Computed values

With r2SCAN meta-GGA, we obtain for Zn₃Hg₂MgTe₆ in Pmm2, orthorhombic (at 2 GPa) a V/N of 30.3 Å3/atom.

Calculations on SnBa₆SiO₂ in P4/mmm, tetragonal with r2SCAN meta-GGA yield a V/N of 31.7 Å3/atom.

Calculations on OII-HfO₂ (-3% biaxial strain in the (001) plane) with HSE06 hybrid DFT yield a computed Eg^dir of 4.838 eV. When unstrained HfO2 (monoclinic, P21/c) is measured, the smallest direct gap is 5.61 eV (powder, 300 K, diffuse reflectance).

Calculations on LuAgMo2O8 in P-3m1 with DFT (PBEsol) yield a V/N of 16.1 Å3/atom.